According to DFT-r2SCAN, tetragonal NiAgIn$_{4}$ intermetallic in P4/mmm has a volume of 21.6 Å³ per atom.
According to r²SCAN+rVV10, trigonal Nb2 Pt1 S4 Se2 in P3m1 has a volume of 20.4 Å³ per atom.
At the DFT-PBEsol level, monoclinic ordered LaAlSe$_{1.5}$S$_{0.5}$ in Cm shows a volume of 23.4 Å³ per atom.
According to DFT-PBEsol, ScIn4N5 in I-4m2 has a volume of 15.2 Å³ per atom.
According to DFT-r2SCAN, orthorhombic TiNbPd$_{4}$ intermetallic in Pmmm has a volume of 15.4 Å³ per atom.
At the DFT-HSE06 level, Ga4N2PAs in Pm shows a volume of 16.2 Å³ per atom.
According to DFT-PBEsol, hexagonal BaRh$_{3}$Al$_{2}$ intermetallic in P6/mmm has a volume of 17.9 Å³ per atom.
According to DFT (LDA), orthorhombic Sr$_{2}$Ag intermetallic in Pnnm (at 2 GPa) has a volume of 36.4 Å³ per atom.
According to r²SCAN+rVV10, tetragonal Ni$_{2}$AuGa intermetallic in P4/mmm (+2.4% equibiaxial strain in (001)) has a volume of 13.0 Å³ per atom.
According to PET-OMat-S (machine-learned potential), low-pressure Mg$_{3}$BN$_{3}$ ([1$\bar{1}$00] axis strained uniaxially by +3%) has a volume of 12.8 Å³ per atom. Measurements on unstrained Mg3BN3 (P63/mmc) find a volume of 12.46 Å³/atom (diffraction).
At the BEEF-vdW level, trigonal NiWTe (nickel tungsten telluride) in P3m1 shows a volume of 17.6 Å³ per atom.
At the DFT-PBEsol level, cubic MoNiAl$_{2}$ intermetallic in Fm$\bar{3}$m (+2% equibiaxial strain in (001)) shows a volume of 13.6 Å³ per atom.
According to DFT (LDA), NbMo2Si6 in C222 has a volume of 13.5 Å³ per atom.
According to PET-OMAD-S (machine-learned potential), Ca3CdRu2Zn6 in R3m has a volume of 17.4 Å³ per atom.
According to DFT-PBEsol, hexagonal GdCo$_{3}$Pt$_{2}$ intermetallic in P6/mmm has a volume of 15.3 Å³ per atom.
According to DFT-r2SCAN, orthorhombic Ta$_{4}$Au intermetallic in Fmmm has a volume of 17.8 Å³ per atom.